Simulation summary

Crystal, Symmetry, Functional, Remark, Top optical phonon [cm-1], lab value
Sr3ScCrO6, R-3c, r2SCAN+U, without LO-TO splitting, 621, -
Ag2GaBO4, I-4, DFT (r2SCAN), without LO-TO splitting, 882, -
IrAsS4, C2/m, r2SCAN+rVV10, without LO-TO splitting, 385, -
CuCo3Sn2S8, Imm2, DFT (r2SCAN), without LO-TO splitting, 398, -
BaCa2In6O12, P-6, DFT (r2SCAN), without LO-TO splitting, 612, -
Mg3Ni20P6, Fm-3m, DFT (r2SCAN), without LO-TO splitting, 460, -
AgHg2BS4, Pmn21, DFT (r2SCAN), without LO-TO splitting, 624, -
RhSeF, C2/m, r2SCAN+rVV10, without LO-TO splitting, 330, -
AgRuF7, P21/c, r2SCAN+rVV10, without LO-TO splitting, 721, -
InB5O8(OH)2, C2, DFT (r2SCAN), without LO-TO splitting, 2085, -
Li2CeN2, P-3m1, DFT (r2SCAN), without LO-TO splitting, 539, -
Ba2MnTe3, Pnma, r2SCAN+rVV10, without LO-TO splitting, 200, -
HfSnO4, I41md, DFT (r2SCAN), without LO-TO splitting, 788, -
Sr3ZnNb2O9, P-3m1, DFT (r2SCAN), has imaginary modes; without LO-TO splitting, 848, -
pyrochlore Y2Ru2O7, -, DFT (r2SCAN), without LO-TO splitting, 698, -
Cr4SnSe8, R-3m, DFT (r2SCAN), without LO-TO splitting, 264, -
BaBi2SnS6, R3, r2SCAN+rVV10, without LO-TO splitting, 316, -
MgCrO3, P-1, r2SCAN+U, without LO-TO splitting, 702, -
MgAl2TeS6, C2/c, DFT (r2SCAN), without LO-TO splitting, 477, -
AgPdO2, P2/m, DFT (r2SCAN), without LO-TO splitting, 620, -
Ag2GaAlS4, I-4, DFT (r2SCAN), without LO-TO splitting, 433, -
Cu2GeSeS2, Imm2, DFT (r2SCAN), without LO-TO splitting, 386, -
ScPO4, P63mc, DFT (r2SCAN), without LO-TO splitting, 1195, -
V7S8, P-1, PBEsol+U, without LO-TO splitting, 365, -
Dy3GaO6, Cmc21, DFT (r2SCAN), without LO-TO splitting, 677, -
chalcopyrite ZnGeAs2, I-42d, DFT (r2SCAN), without LO-TO splitting, 272, highest zone-centre phonon 276 cm⁻¹ (room-temperature micro-Raman)
WMoTe2Se2, P3m1, r2SCAN+rVV10, without LO-TO splitting, 324, -
SiAsS3, C2/m, r2SCAN+rVV10, has imaginary modes; without LO-TO splitting, 582, -
Ca(O2)2, P2/m, r2SCAN+rVV10, without LO-TO splitting, 1583, -
LiLa2VO6, P-1, DFT (r2SCAN), without LO-TO splitting, 882, -
Mg2HgZn2Se5, I-4m2, r2SCAN+rVV10, without LO-TO splitting, 338, -
CsPr(SO4)2, Pnna, DFT (r2SCAN), without LO-TO splitting, 1198, -